compound; space group; case; functional; result; expt.
chalcopyrite lithium indium ditelluride; -; -; PBE; "unit-cell parameter a 6.521 Å; unit cell dimension c 12.77 Å; ρ 4.611 g/cm3; average nearest-neighbor distance ⟨d_NN⟩ 2.792 Å; shortest nearest-neighbor distance 2.779 Å"; a = 6.398, c = 12.46 Å (chalcopyrite), density = 4.87 g/cm³ (tetragonal)
VMoCo2Si2; P-4m2; -; PBE; "ρ 6.466 g/cm3; average nearest-neighbor distance ⟨d_NN⟩ 2.370 Å; average distance between V and its 4 nearest neighbours 2.362 Å; average distance between Mo and its 4 nearest neighbours 2.386 Å"; -
Sn3Si5; Pm; -; MACE-MPA-0 (machine-learned potential); "G_VRH 26.92 GPa; Hill-averaged Young's modulus 71.43 GPa"; -
zinc-blende ZnS; F-43m; (110) surface, 9.5 Å film; r2SCAN; E_vac − E_CBM 3.34 eV; electron affinity = 3.8 eV ((110) face, photoemission ionisation energy minus band gap)